Computed values

At the PBE level, alpha-NaS (P6̄2m, hexagonal) (under 0.5 GPa pressure) shows a ΔV/V0 of -1.772 %.
According to MACE-MPA-0 (machine-learned potential), lead lanthanum niobium oxide (Pb₂LaNbO₆) (P4/mmm, tetragonal) has an E_f of -2.0 eV atom⁻¹.
According to PBEsol, double perovskite Sr₂FeCoO₆ (Fm3̄m, cubic) has an E_f of -2.0 eV atom⁻¹.
At the PBE0 level, BaSrTi2O6 (P4mm) (+1.2% uniaxial strain along [100]) shows a calculated minimum direct band gap of 4.479 eV. In the lab, BaSrTi2O6 (alloy, Pm-3m) shows a smallest direct gap of 3.96 eV (film, optical transmittance).
According to MACE-MPA-0 (machine-learned potential), the Ca-Ti-Fe compound CaTiFe₄ (F4̄3m, cubic) has a compression modulus of 111 GPa.
At the rev-vdW-DF2 level, 2H-NbTe2 (P63/mmc) shows a volume of 27 Å³/atom. Experiment gives NbTe2 (C2/m) a volume of 26.20 Å³/atom (diffraction).
At the HSE06+D3(BJ) level, CdZnSSe (P3m1, trigonal) shows a calculated minimum direct band gap of 1.901 eV. In the lab, Cd0.5Zn0.5S0.5Se0.5 (wurtzite, P63mc) shows a band gap of 2.43 eV (film, 300 K, optical transmission).
At the LDA level, MnFe3 (C2/m) shows a density of states within about 0.2 eV of the Fermi energy of 1.633 states/eV per atom and an average Fermi velocity of 2.948 10⁵ m/s.